DFT results

| crystal | symmetry | case | theory | remark | heat of formation [eV per atom] | lab value |
|---|---|---|---|---|---|---|
| NbWS4 | Pm | - | PET-OMat-S (machine-learned potential) | doubtful: it includes the strain energy of another functional's geometry | -0.9 | - |
| Ga4InP5 | I-4 | - | r2SCAN | doubtful: it includes the strain energy of another functional's geometry | -0.5 | - |
| InCdNb6 | Pm-3 | - | LDA | - | 0.1 | - |
| CaF2 (calcium difluoride) | Fm-3m | - | r2SCAN | doubtful: it includes the strain energy of another functional's geometry | -4.3 | formation enthalpy -1220.2 kJ/mol (α, 298 K) |
| PtPdRb4C4 | C2/m | - | AM05 | doubtful: it includes the strain energy of another functional's geometry | 0.1 | - |
| VSn3S8 | P-3m1 | sheet, 1 layer | PBE+D3(BJ) | doubtful: the cell's symmetry or starting geometry may have kept it from a lower structure | -0.5 | - |
| PbSb2O6-type strontium metaantimonate | P-31m | - | PBEsol | - | -2.0 | - |
| SiO2 (silicon(IV) oxide) | P6322 | - | PBE | - | -2.8 | SiO2 (alpha, P3121): formation enthalpy -910.94 kJ/mol (298 K) |
| Al3NPAs | P3m1 | - | LAK | doubtful: it includes the strain energy of another functional's geometry | -0.6 | - |
| SnHfSi2O8 | I-4m2 | - | PBE | doubtful: it includes the strain energy of another functional's geometry | -2.5 | - |
| Cd4SeS3 | P-43m | - | r2SCAN | - | -0.8 | - |
| Na3K3Sb2O8 | P2 | - | PBE | doubtful: it includes the strain energy of another functional's geometry | -1.5 | - |
| Al6In2As5N3 | Pm | - | PBEsol | - | -0.4 | - |
| Al2Ga2SbAs3 | Fmm2 | - | r2SCAN | doubtful: it includes the strain energy of another functional's geometry | -0.4 | - |
| Ti4Si3Ge | Fmmm | - | PBEsol | - | -0.6 | - |
| Sn2Si4C5Ge | Cm | - | LAK | doubtful: it includes the strain energy of another functional's geometry | 0.5 | - |
| MgBaC2O6 | R-3m | - | r2SCAN+D4 | doubtful: it includes the strain energy of another functional's geometry | -2.4 | formation enthalpy -2351 kJ/mol (powder, 298.15 K, temperature dependence of the solubility product) |
| SnGeSi4 | Cm | - | LDA | doubtful: it includes the strain energy of another functional's geometry | 0.2 | - |
| Y4TaSbNb2O16 | C2 | - | PBE | doubtful: it includes the strain energy of another functional's geometry | -3.0 | - |
| Au10SrRb | P6/mmm | - | SCAN | doubtful: it includes the strain energy of another functional's geometry | -0.4 | - |
| rock-salt TiN | Fm-3m | - | PBEsol | doubtful: it includes the strain energy of another functional's geometry | -2.0 | formation enthalpy -80.5 kcal/mol (face-centred cubic) |
| NaCl-type sodium bromide | - | - | PET-OMAD-S+D3(BJ) (machine-learned potential) | - | -1.8 | formation enthalpy -361 kJ/mol, or -1.871 eV/atom (compiled standard enthalpy) |
| GaSc3O6 | R3 | - | SevenNet-0 (machine-learned potential) | - | -3.1 | - |
| ScCoSi | Pnma | - | PBEsol | doubtful: it includes the strain energy of another functional's geometry | -0.9 | - |
| NaLiGe2Ta2O10 | C2 | - | PBE | doubtful: it includes the strain energy of another functional's geometry | -2.2 | - |
| SnZrBa2O6 | Fm-3m | - | PBE | - | -2.8 | - |
| monteponite (cadmium monoxide) | - | - | SevenNet-0 (machine-learned potential) | - | -1.0 | formation enthalpy -61.7 kcal/mol, or -1.34 eV/atom (monteponite, 298 K) |
| CsCl-type HgLi | Pm-3m | - | MACE-MPA-0 (machine-learned potential) | - | -0.4 | formation enthalpy -88 kJ/mol |
| GaScAlBN4 | Aem2 | - | LDA | doubtful: it includes the strain energy of another functional's geometry | -1.3 | - |
| TaNbP2 | C2 | - | LAK | doubtful: it includes the strain energy of another functional's geometry | -1.0 | - |
| ZrBr3Cl | P1 | - | LDA | doubtful: it includes the strain energy of another functional's geometry | -1.8 | - |
| NbTaN2 | P-3m1 | - | PET-OMAD-S (machine-learned potential) | - | -1.2 | - |